{"compound": "Ge2Si3C2", "space_group": "R3m", "system": "at 4 GPa", "method": "r2SCAN meta-GGA", "volume [Å³/atom]": 14.5}
{"compound": "CuAgGa₂Br₈", "space_group": "C2", "system": "pressure: 3 GPa", "method": "r2SCAN meta-GGA", "static dielectric constant": 5.5}
{"compound": "CsZnTlF₄", "space_group": "I4mm", "method": "r2SCAN meta-GGA", "lowest optical phonon at the zone centre (negative if imaginary) [cm⁻¹]": 36.44}
{"compound": "MgMoO₄ (magnesium molybdate)", "space_group": "I4₁/amd", "method": "r2SCAN meta-GGA", "electron effective mass [m_e]": 1.61}
{"compound": "MgHg₃RhNi", "space_group": "C2/m", "system": "pressure: 4 GPa", "method": "r2SCAN meta-GGA", "lattice constant a [Å]": 5.766, "lattice constant b [Å]": 9.029, "lattice constant c [Å]": 5.178, "density [g/cm³]": 11.36, "mean distance to the nearest neighbour [Å]": 2.619, "shortest distance from Ni to its first shell of neighbours [Å]": 2.589}
{"compound": "PbCdSn₂Se₄", "space_group": "Pmmm", "system": "+3.38% shear deformation between [100] and [010]", "method": "r2SCAN meta-GGA", "lowest optical phonon at the zone centre (negative if imaginary) [cm⁻¹]": -52.20}
{"compound": "HfZrSi₂O₈", "space_group": "I4̄", "system": "-2.4% (001) biaxial strain", "method": "DFT (PBEsol)", "volume [Å³/atom]": 9.5}
{"compound": "TaNb₃AsBi₃", "space_group": "Pmm2", "system": "+1.2% [010] uniaxial strain", "method": "r2SCAN meta-GGA", "density of states within about 0.2 eV of the Fermi level [states/eV per atom]": 0.269, "energy relative to the unstrained cell [meV/atom]": 1.045, "uniaxial stress, positive in tension [GPa]": 1.235}
{"compound": "Sr₂Ca₂SiGeO₈", "space_group": "C2", "method": "HISS", "bulk modulus [GPa]": 98}
{"compound": "In4AlGaP2As4", "space_group": "Cm", "system": "+1.5% biaxial strain in the (001) plane, other dimensions held", "method": "HSE06 hybrid DFT", "computed band gap [eV]": 0.72}
{"compound": "Ti₂RhPtPb₂", "space_group": "P6̄m2", "system": "constrained to the Ti₂RhPtAl₂ lattice", "method": "r2SCAN meta-GGA", "density of states within about 0.2 eV of the Fermi level [states/eV per atom]": 0.576}
{"compound": "MgLaPt₂P₂", "space_group": "P3̄m1", "method": "PET-OMat-S (machine-learned potential)", "remark": "without LO-TO splitting", "highest zone-center phonon [cm-1]": 298}
{"compound": "AlCl₃ (aluminium chloride)", "space_group": "R3̄c", "method": "PET-OMat-S (machine-learned potential)", "volume [Å³/atom]": 21.1, "measured": "AlCl3 (C2/m): volume 22.09 Å³/atom (diffraction)"}
{"compound": "wurtzite BP", "space_group": "P63mc", "method": "DFT (PBEsol)", "highest zone-centre vibration of the computed cell [cm⁻¹]": 808.4}
{"compound": "InGa₃P₃As", "space_group": "R3m", "system": "(0001) in-plane biaxial strain of -1.5%, no out-of-plane cell relaxation", "method": "HSE06 hybrid DFT", "computed smallest direct gap [eV]": 1.263, "energy relative to the unstrained cell [meV/atom]": 6.133, "mean in-plane stress, positive in tension [GPa]": -3.038}
{"compound": "SrIrZnGa", "space_group": "R3m", "method": "DFT (PBEsol)", "remark": "without LO-TO splitting", "highest zone-center phonon [cm-1]": 228}
{"compound": "IrSnTe4", "space_group": "C2/m", "system": "+1.5% uniaxial strain along [001]", "method": "HSE06 hybrid DFT", "computed band gap [eV]": 0.00}
{"compound": "zinc-blende Si₀.₅Ge₀.₅", "system": "+1% [110] uniaxial strain", "method": "DFT (PBEsol)", "energy relative to the unstrained cell [meV/atom]": 0.925, "uniaxial stress, positive in tension [GPa]": 1.398}
{"compound": "Ba₂RuBO₆", "space_group": "Fm3̄m", "method": "v2-sregTM", "remark": "not the ground state", "magnetic moment [μB/atom]": 0.30}
{"compound": "LiNbRhIn", "space_group": "F4̄3m", "method": "PET-MAD-S 1.6+D3(BJ) (machine-learned potential)", "lowest optical phonon at the zone centre (negative if imaginary) [cm⁻¹]": 183.5, "mean lattice thermal conductivity at 300 K [W/(m K)]": 9.899, "mean lattice thermal conductivity at 300 K with a single isotope of each element [W/(m K)]": 9.928}
{"compound": "Pb₄ZnS₃Se₂", "space_group": "R3m", "system": "constrained to the Pb₄CdS₃Se₂ lattice", "method": "AM05", "computed band gap [eV]": 0.50}
{"compound": "Cu7Al", "space_group": "P-6m2", "method": "HISS+SOC", "remark": "doubtful", "density of states within about 0.2 eV of the Fermi level [states/eV per atom]": 0.149}
{"compound": "Ti₃Sn", "space_group": "Pm3̄m", "system": "+1% [111] uniaxial strain", "method": "DFT (PBEsol)", "volume [Å³/atom]": 17.5}
{"compound": "Mo₂SSe₂Te", "space_group": "P3m1", "method": "PBEsol+SOC", "computed band gap [eV]": 0.00}